Simulation summary

CdI2-type platinum(IV) selenide, +2.4% (0001) biaxial strain
functional: DFT-LDA
cell volume per atom: 19.7 Å^3/atom
measured: unstrained PtSe2 (P-3m1): volume 20.18 Å³/atom (diffraction)

ZrGeTi₂O₈ (P3, #143), under an applied pressure of 8 GPa
functional: rigid-ion Morse (force field)
cell volume per atom: 19.2 Å^3/atom

CoPt₇Ni₆ (C2/m, #12), uniaxial strain ε = +1% along [001]
functional: EAM (force field)
cell volume per atom: 12.7 Å^3/atom

Ge₃Si (C2/m, #12), uniaxial strain ε = +2% along [001]
functional: DFT-LDA
cell volume per atom: 21.7 Å^3/atom

Au (Fm-3m)
functional: DFT (PBEsol)
cell volume per atom: 17.0 Å^3/atom
measured: volume 16.96 Å³/atom (diffraction)

Fe₂PtNi₅ (Cmmm, #65)
functional: EAM (force field)
cell volume per atom: 11.3 Å^3/atom

zinc metasilicate ilmenite
functional: PBEsol+D3(BJ)
cell volume per atom: 8.9 Å^3/atom
measured: ZnSiO3 (C2/c): volume 11.05 Å³/atom (diffraction)

RbBSe3 (P21/c)
functional: DFT (PBE)
cell volume per atom: 29.2 Å^3/atom
measured: volume 26.77 Å³/atom (diffraction)